{"formula": "HgAl5", "sg": "P-6m2", "xc": "PET-OMAD-S (machine-learned potential)", "remark": "without LO-TO splitting", "highest optical phonon frequency at Γ [cm^-1]": 300}
{"formula": "Co3Ni3Sn4TeS3", "sg": "Cm", "case": "under uniaxial strain of -2.4% in the [010] direction", "xc": "DFT (r2SCAN)", "N(E) within ~0.4 eV of EF [states/eV per atom]": 0.590}
{"formula": "Zr2SiN4", "sg": "Pm", "xc": "DFT (PBE)", "remark": "doubtful", "hole conductivity effective mass (directional harmonic mean) [m_0]": 2.088}
{"formula": "Pt2Co2SiSn3", "sg": "Pm", "xc": "PET-OMat-S (machine-learned potential)", "average volume per atom [Å^3/atom]": 18}
{"formula": "β-Sn", "xc": "PET-OMat-S (machine-learned potential)", "remark": "without LO-TO splitting", "highest optical phonon frequency at Γ [cm^-1]": 113, "experiment": "highest zone-centre phonon 125.1 cm⁻¹ (beta-Sn, body-centred tetragonal, 300 K, Raman scattering)"}
{"formula": "Sc2InAlN4", "sg": "I-4m2", "case": "-0.8% isotropic strain within the (100) plane", "xc": "DFT (PBEsol)", "lowest zone-centre optic mode frequency (negative when imaginary) [cm^-1]": -149.1, "mean high-frequency relative permittivity": 8.538, "isotropically averaged refractive index n(λ → ∞)": 2.922}
{"formula": "Cs4PF", "sg": "Pmn21", "case": "+4.5% isotropic strain within the (001) plane", "xc": "DFT (PBEsol)", "computed band gap [eV]": 0.0}
{"formula": "YSc2AlN4", "sg": "P2/m", "xc": "DFT (LDA)", "bulk modulus B [GPa]": 213}
{"formula": "ordered Mg0.2Zn0.8O", "sg": "I-4", "case": "-2% isotropic strain within the (001) plane", "xc": "MACE-MPA-0 (machine-learned potential)", "strain-induced change in total energy [meV per atom]": 3.415, "mean in-plane stress σ∥ (positive = tensile) [GPa]": -2.219}
{"formula": "CdZnSeTe", "sg": "Pmm2", "case": "+2% isotropic strain within the (001) plane", "xc": "rev-vdW-DF2", "strain-induced change in total energy [meV per atom]": 3.654, "mean in-plane stress σ∥ (positive = tensile) [GPa]": 0.908}
{"formula": "GeBi2Te4", "sg": "R-3m", "case": "pressurized to 3 GPa", "xc": "DFT (LDA)", "computed band gap [eV]": 0.4, "experiment": "GeBi2Te4 (R-3m) at ambient pressure: band gap 0.2 eV (0 K)"}
{"formula": "LiAlSe2", "sg": "Pna21", "xc": "DFT (PBEsol)", "effective mass of electrons [m_0]": 0.25}
{"formula": "SrFeCO2", "sg": "P4/mmm", "case": "-1.2% isotropic strain within the (100) plane", "xc": "SevenNet-l3i5 (machine-learned potential)", "strain-induced change in total energy [meV per atom]": 1.942, "mean in-plane stress σ∥ (positive = tensile) [GPa]": -1.938}
{"formula": "InGa3Al2P6", "sg": "Cm", "case": "+0.8% isotropic strain within the (100) plane", "xc": "PET-OMAD-S (machine-learned potential)", "average volume per atom [Å^3/atom]": 21}
{"formula": "TaSi2", "sg": "Cmcm", "xc": "MACE-MPA-0 (machine-learned potential)", "relative energy vs. the Fddd polymorph [meV per atom]": 112.3}
{"formula": "ordered NiP0.5As0.5", "sg": "Amm2", "case": "(001) in-plane biaxial strain of -1.5%, no out-of-plane cell relaxation", "xc": "DFT (PBEsol)", "N(E) within ~0.4 eV of EF [states/eV per atom]": 0.511, "strain-induced change in total energy [meV per atom]": 7.158, "mean in-plane stress σ∥ (positive = tensile) [GPa]": -5.916}